TiGe (0001) (space group P6₃/mmc), slab thickness = 7.6 Å by PBE -> surface formation energy 1.2 J/m2
Zn₂Cu₃ (001) (space group Immm), slab thickness = 20.0 Å by PBEsol -> mean density of states in a window of roughly ±0.2 eV centred on EF 0.286 states/eV per atom
TaNbO5 (space group Pmm2), neutral Nb-on-Ta antisite, 28-atom cell, from the pure elements by PBE -> E_form 0.5 eV
Na₂H₈AsPO₁₀ (space group Pm) by PBEsol -> average distance from As to its 4 nearest neighbors 1.717 Å, average distance from P to its 4 nearest neighbors 1.556 Å
zinc-blende ZnS (space group F-43m), (110) surface, 9.5 Å film by PET-OMAD-S (machine-learned potential) -> surface formation energy 0.5 J/m2
Te11Se (space group P1), neutral Te vacancy (site 4 of 6), 36-atom cell, Te-rich by PBE+D4 (remark: doubtful: it includes the strain energy of another functional's geometry) -> E_form 1.1 eV
RuScP (space group P6̄2m), point defect S_P (next to 6 Ru and 3 Sc), with 16.7% sulfur by revTPSS -> mean density of states in a window of roughly ±0.4 eV centred on EF 0.419 states/eV per atom
Ge2BiSbSe5 (space group Cm) by PBEsol -> lattice parameter a 12.65 Å, lattice constant b 5.686 Å, c-axis lattice parameter 8.987 Å, ρ 6.139 g cm⁻³, average nearest-neighbor distance ⟨dNN⟩ 2.641 Å, average distance from Sb to its 6 nearest neighbors 2.860 Å
InAl2PAs2 (space group Cm) by PBEsol -> V/N 24 A^3/atom
zinc-blende InAs (space group F-43m), Ga substituting for In, 1 in 16 by PBE -> calculated HOMO-LUMO gap 0.000 eV
Ti₂N₂O (space group Cmc2₁), neutral point defect V_N, vs. pure elements, 30 atoms/cell by r2SCAN (remark: doubtful: it includes the strain energy of another functional's geometry) -> E_form 4.3 eV
Na₂BrF (110) (space group P4/mmm), slab thickness = 11.2 Å by rSCAN (remark: doubtful: it includes the strain energy of another functional's geometry) -> surface formation energy 0.0 J/m2
zinc blende aluminum nitride by PBE (remark: doubtful: it includes the strain energy of another functional's geometry) -> E_form -1.3 eV/atom; vs measured: AlN (P63mc): formation enthalpy -302 kJ/mol
TiTaSi₄ (110) (space group F222), slab thickness = 6.2 Å by PBEsol -> mean density of states in a window of roughly ±0.2 eV centred on EF 0.664 states/eV per atom
cubic cadmium fluoride by RPBE -> calculated E_gap 3.1 eV; vs measured: optical gap 8.0 eV (reflection spectroscopy)
HfTa3Si4 (space group Pmm2) by PBE -> mean density of states in a window of roughly ±0.4 eV centred on EF 0.481 states/eV per atom
zinc telluride (space group P6₃mc), neutral point defect V_Zn (site 2 of 2), 32-site supercell, μ_Te at the Te-rich limit by RPBE+D3 (remark: doubtful: it includes the strain energy of another functional's geometry) -> E_form 1.0 eV
YAuPb (space group F-43m), (110) surface, 11.9 Å film by revPBE -> work function 3.7 eV
antifluorite rubidium selenide (110) (space group Fm3̄m), slab thickness = 23.0 Å by PBE+D3 -> ionization potential (IP) 3.4 eV
cesium tin(IV) iodide double perovskite, point defect Ge_Sn, 1/4 substitution by PBE -> lattice parameter a 12.00 Å, doped-site bond distance d_avg, averaged over the 6 nearest neighbours 2.793 Å, atomic volume change ΔΩ/Ω0 -1.151 %
Cs4HfZrI7Br5 (space group P1) by PBE -> calculated E_gap 1.8 eV
InAlO3 (space group R3c), Zn substituting for Al, 1 in 8 by LDA -> lattice parameter a 5.133 Å, c-axis lattice parameter 13.33 Å, doped-site bond distance d_avg, averaged over the 6 nearest neighbours 2.043 Å, atomic volume change ΔΩ/Ω0 1.811 %
WMoS₄ (space group Cm), 2D sheet, 2-layer stack by HSE06@PBE (remark: doubtful) -> EA 3.7 eV
HfTiSe2Te2 (space group P3m1), neutral Se vacancy (next to 3 Hf), 24-atom cell by PBE+D3(BJ) -> mean density of states in a window of roughly ±0.4 eV centred on EF 0.485 states/eV per atom
Al₅GaAs₆ (space group Pmm2), neutral point defect V_Al (site 1 of 3), vs. pure elements, 24 atoms/cell by SevenNet-l3i5 (machine-learned potential) -> E_form 2.6 eV
InYSSe₂, 2D sheet by WC (remark: doubtful) -> ionization potential (IP) 6.8 eV
zinc-blende GaP (space group F-43m), (110) surface, 9.6 Å film by PBEsol -> ionization potential (IP) 5.3 eV; vs measured: ionisation energy 6.01 eV ((110) face)
SnSSe (space group P2/m), sheet, 5 layers by PBE+D3(BJ) -> hole effective mass (harmonic mean over directions) 0.634 m_e
GeBi₂Te₄ (space group R3̄m), 2D sheet, 2-layer stack by rev-vdW-DF2 -> EA 4.4 eV
Zn₆S₅Se (space group P3m1), point defect As_S (site 3 of 5), 1/20 substitution by PBE -> substitution energy 2.4 eV
Cu₂SrO₃ (100) (space group Cmmm), slab thickness = 4.0 Å by PBE -> work function 4.4 eV
EuPtAl3 (space group Fmm2) by PBEsol+U -> net magnetization 1.4 Bohr magnetons per atom